Crystal	Symmetry	Method	Result	expt.
At2 Ge1 La2	P-3m1	DFT-HSE06	computed least direct gap 0.74 eV; computed band gap with spin-orbit coupling 0.33 eV; computed least direct gap with spin-orbit coupling 0.66 eV	-
LaYS3	P21/m	DFT-HSE06	computed least direct gap 1.54 eV; computed band gap with spin-orbit coupling 1.53 eV	band gap = 2.0 eV (at an unstated temperature)
Cl3 Cs2 F1 Pt1	Amm2	DFT-HSE06	computed least direct gap 3.72 eV; computed band gap with spin-orbit coupling 3.48 eV; computed least direct gap with spin-orbit coupling 3.48 eV	-
Bi1 K1 Li2	Pmmn	r²SCAN+rVV10	computed least direct gap 0.75 eV; computed band gap with spin-orbit coupling 0.48 eV	-
BaLa2NiO5	Immm	GW (G0W0 from r²SCAN)	computed least direct gap 3.13 eV; computed band gap with spin-orbit coupling 3.02 eV; quasiparticle weight at valence top 0.69; quasiparticle weight at conduction bottom 0.82	-
F4 Mg1 Ra1	Cmc2_1	DFT-r2SCAN	computed least direct gap 7.63 eV; computed band gap with spin-orbit coupling 7.51 eV	-
PuSb4O12	Im-3	DFT-HSE06	computed least direct gap 3.70 eV	-
Ca2 La1 O6 Ta1	Pc	DFT-HSE06	computed least direct gap 5.92 eV; computed band gap with spin-orbit coupling 5.73 eV; computed least direct gap with spin-orbit coupling 5.87 eV	-
GaAlO3	Pna21	DFT-HSE06	computed least direct gap 5.29 eV; computed band gap with spin-orbit coupling 5.29 eV	GaAlO3 (alloy, R-3c): band gap = 6.45 eV (film, XPS energy-loss onset)
Li3 Nb1 O4	P2/c	GW (G0W0 from r²SCAN)	computed least direct gap 6.33 eV; quasiparticle weight at valence top 0.77; quasiparticle weight at conduction bottom 0.80; computed band gap with spin-orbit coupling 6.25 eV; computed least direct gap with spin-orbit coupling 6.33 eV	-
O6 Tl1 U1 W1	Imma	DFT-HSE06	computed least direct gap 2.58 eV	-
rhombohedral B4C	-	DFT-HSE06	computed least direct gap 2.55 eV; computed band gap with spin-orbit coupling 2.53 eV	band gap = 2.09 eV (boron carbide, exact stoichiometry not stated; later revised value), band gap = 2.09 eV (optical measurements)